Crystal	Symmetry	Case	Method	Remark	Result	measured
SrSc2InGe	#107	-	PET-OMAD-S (machine-learned potential)	-	bulk modulus K 48 GPa	-
CaPb2Ti3O9	#65	under an applied pressure of 4.5 GPa	r²SCAN	doubtful	m_e* 0.67 mₑ	-
L12 FePd3	-	-	LAK	-	cell volume per atom 15.5 Å³/atom	-
KNbO3	P4mm	+2% biaxial strain in the (110) plane, other dimensions held	HSE06+BSE	-	ground-state direct-exciton binding energy 0.496 eV; spectral position of the lowest-energy bright exciton 3.227 eV; index of refraction at 589 nm (excitons included) 2.380	unstrained KNbO3 (Amm2): refractive index 2.3
CdHg3Mg4S2Se6	#8	+2% uniaxial deformation along [010], cell otherwise fixed	PBEsol+D3(BJ)	-	m_e* 0.08 mₑ	-
Ca2MoO5	#107	-	HSE06	-	formation enthalpy -2.49 eV/atom	-
Cd2Al2Te5	#164	-	MACE-MPA-0+D3(BJ) (machine-learned potential)	-	cell volume per atom 30.5 Å³/atom	-
ZrS	#216	-	LDA	-	formation enthalpy -1.13 eV/atom	-
ordered Ga2Te0.5Se2.5	#5	-	r²SCAN	-	cell volume per atom 22.6 Å³/atom	-
Ca2Ir2Al	#71	uniaxial [001] strain of +1.5%	WC	-	theoretical electronic band gap 0.00 eV	-
Ti3Mo	#63	-	PET-MAD-S 1.6 (machine-learned potential)	doubtful: it relaxed to a cell whose proportions differ from the given one's by over 8%	bulk modulus K 125 GPa	-
Cr3Au5	Cmmm	at 6 GPa	SOGGA	not the ground state	net spin moment 1.51 μB/atom	-
UIrAl	#189	-	r²SCAN	-	net spin moment 0.68 μB/atom	saturation moment per atom 0.32 μB (magnetization)
RuNi3Al4	P4/mmm	-	mBEEF	-	formation enthalpy -0.82 eV/atom	-
In3PAs2	Imm2	-1.6% biaxial strain in the (001) plane	r²SCAN	-	largest P–ligand distance in the first coordination shell 2.563 Å; ε_⊥ (normal to the (001) plane) 1.721 %	-
C15 LuNi2	-	-	HSE06	-	bulk modulus K 132 GPa	-
FeCo8	#139	uniaxial [110] strain of -2%	EAM (force field)	-	E_strained − E_unstrained 0.631 meV per atom; stress along the uniaxial loading direction (positive for tension) -1.003 GPa	-
Zn2Cd2S2SeTe	Amm2	-	Stillinger-Weber (force field)	-	bulk modulus K 67 GPa	-
HfCr2C2	R-3m	-	MACE-MPA-0 (machine-learned potential)	without LO-TO splitting	ω_max(Γ) 532 cm⁻¹	-
Re2Pt2Se5Te3	P3m1	-	LDA	-	theoretical electronic band gap 0.00 eV	-
MnPd6In	P4/mmm	-	PBEsol	-	formation enthalpy -0.32 eV/atom	-
ordered Sr0.25Ca0.75Po	#221	+1.5% (110) biaxial strain, out-of-plane dimension fixed	PBEsol	-	theoretical min. direct gap 1.298 eV	-
Hf4Mn2Fe3Co3	#12	-	PBEsol	-	formation enthalpy -0.35 eV/atom	-
NbIr2Al	#225	-	SOGGA	-	cell volume per atom 14.9 Å³/atom	-
AgNa2Cl3	#164	-	PET-OMAD-S (machine-learned potential)	-	frequency of the lowest Γ-point optical mode (negative values denote imaginary frequencies) 68.18 cm⁻¹	-
rhombohedral LaFeO3	-	uniaxial [11-20] strain of -1%	LDA	-	electronic DOS in a window of about ±0.2 eV centered on the Fermi energy 0.473 states/eV per atom; spin polarization near E_F -50.02 %; highest spin magnetic moment among all atomic sites 3.480 μB	unstrained LaFeO3 (Pnma): ordered moment 4 μB (for Fe, 290 K, neutron powder diffraction)
KLuTe2	R-3m	on the lattice of KGdTe2	PBEsol	-	shear modulus (VRH average) 17.27 GPa; polycrystalline Young's modulus (Hill) 42.06 GPa; single-crystal elastic constant C11 52.66 GPa; single-crystal elastic constant C12 11.65 GPa; single-crystal elastic constant C13 13.62 GPa	-
AuPF6	#216	-	HSE06	doubtful: it includes the strain energy of another functional's geometry	energy relative to the Fm-3m phase 5.99 meV per atom	-
Sc2Si4O11	#2	uniaxial [100] strain of -1.6%	r2SCAN+D3(BJ)	-	m_e* 1.55 mₑ	-
BaLa2Nb2O9	#139	-	MACE-MPA-0+D3(BJ) (machine-learned potential)	without LO-TO splitting	ω_max(Γ) 803 cm⁻¹	-
Mg2Sc6O	#225	-	PET-OMat-S (machine-learned potential)	-	cell volume per atom 21.0 Å³/atom	-
HfFeAl5	#123	-2.4% (110) biaxial strain	rVV10	doubtful: the average over energy may be far from the value at the Fermi level itself, and can even change the other way	electronic DOS in a window of about ±0.2 eV centered on the Fermi energy 0.385 states/eV per atom	-